Simulation summary

We ran OFR2 on Al₂NiPtTi₂ (P6̄m2) and found that its atomic volume is 14 A^3/atom.
When RuCuSn (P4/nmm) is calculated with MS-B86bl, the atomic volume is 15 A^3/atom.
When Zn₄CdS₄Se (R3m) is calculated with GGA-PBEsol, the atomic volume is 21 A^3/atom.
We ran N12 on AgBO₂ (C2/m) and found that its atomic volume is 12 A^3/atom.
When PdAlSn (F-43m) is calculated with rev-vdW-DF2, the atomic volume is 20 A^3/atom.
When orthorhombic tridymite (SiO2) (C2221) (-0.8% uniaxial strain along [100]) is calculated with HSE, the atomic volume is 15 A^3/atom. In the lab, unstrained SiO2 (C2221) shows a volume of 15.08 Å³/atom (diffraction).
When MgO (P42/mnm) is calculated with optB88-vdW, the atomic volume is 13 A^3/atom. When MgO (Fm-3m) is measured, the volume is 9.34 Å³/atom (diffraction).
When AlAgNi₂ (Fmmm) is calculated with EAM (force field) (remark: doubtful: it relaxed to a cell whose proportions differ from the given one's by over 8%), the atomic volume is 14 A^3/atom.
When KAuS2 (Pmmm) is calculated with GGA-PBEsol, the atomic volume is 26 A^3/atom.
When 2H-AuAlO2 (P63/mmc) is calculated with DFT-LDA, the atomic volume is 11 A^3/atom.
When Ti₅Si (Cmmm) is calculated with GAM, the atomic volume is 16 A^3/atom.
When AuAg₂Pt (P4/mmm) is calculated with r²SCAN, the atomic volume is 17 A^3/atom.
We ran GGA-PBEsol on LaCO (C2/m) and found that its atomic volume is 17 A^3/atom.
When Mg2Cd3S3Se2 (R3m) (-1.5% biaxial strain in the (0001) plane) is calculated with r²SCAN, the atomic volume is 25 A^3/atom.
When SrLi (P4/mmm) is calculated with DFT-LDA, the atomic volume is 35 A^3/atom.
We ran PET-MAD-S 1.6 (machine-learned potential) on Pb5C4Ge (I-4) and found that its atomic volume is 21 A^3/atom.
We ran DFT-LDA on ZnBaO₂ (Cmcm) (-1% (001) biaxial strain) and found that its atomic volume is 15 A^3/atom. When unstrained ZnBaO2 (P3121) is measured, the volume is 16.84 Å³/atom (diffraction).
We ran HSE on AlGaIn₂As₃P (Cm) (+2% (001) biaxial strain) and found that its atomic volume is 25 A^3/atom.
When W₃Ta₄ (I4/mmm) is calculated with MACE-MPA-0 (machine-learned potential), the atomic volume is 17 A^3/atom.
When CoGe₂ (P6̄2m) is calculated with GGA-PBEsol, the atomic volume is 14 A^3/atom.
When AlCoIrTa (R3m) (-2% (110) biaxial strain) is calculated with r²SCAN, the atomic volume is 14 A^3/atom.
When wurtzite MgSe (P63mc) (+2.4% biaxial strain in the (11-20) plane) is calculated with GGA-PBEsol, the atomic volume is 27 A^3/atom.
When ZnAuHfMg (F4̄3m) is calculated with GGA-PBEsol, the atomic volume is 17 A^3/atom.
We ran r2SCAN+SOC on SnInAg (Amm2) and found that its atomic volume is 23 A^3/atom.